La2STeH2 (P-3m1), +3% uniaxial strain along [1-100] / PBEsol / volume: 19.8 Å³ per atom
Mg2InSbO6 (R3), +2% uniaxial strain along [0001] / r2SCAN / volume: 11.3 Å³ per atom
KAlSeTe (P2221) / PET-OMat-S (machine-learned potential) / volume: 33.8 Å³ per atom
Fe5Ge2 (Ibam, #72), under biaxial strain of +2% in the (001) plane / r2SCAN (remark: doubtful: it relaxed to a cell whose proportions differ from the given one's by over 8%) / volume: 13.1 Å³ per atom
NbW3Mo (Fmm2, #42), pressurized to 8 GPa / r2SCAN / volume: 15.8 Å³ per atom
LiScPdGe (P-43m, #215) / PET-MAD-S 1.6 (machine-learned potential) / volume: 16.3 Å³ per atom
Au3AgSn3 (Cm, #8) / SevenNet-l3i5 (machine-learned potential) / volume: 23.0 Å³ per atom
Ru3Co2 (I4/mmm), +2.4% uniaxial strain along [001] / LDA / volume: 12.0 Å³ per atom
SO3 (P21/c), -2% uniaxial strain along [001] / r2SCAN+D3(BJ) / volume: 12.4 Å³ per atom [experiment: unstrained SO3 (P21/c): volume = 13.78 Å³/atom (diffraction)]
CaZnGe2O6 (R-3, #148) / WC / volume: 12.6 Å³ per atom [experiment: CaZnGe2O6 (C2/c): volume = 12.01 Å³/atom (298 K, diffraction)]
TaVPd (P4mm, #99), pressurized to 1.5 GPa / PBEsol / volume: 15.0 Å³ per atom
IrRhSi2 (P21/m, #11) / r2SCAN / volume: 13.9 Å³ per atom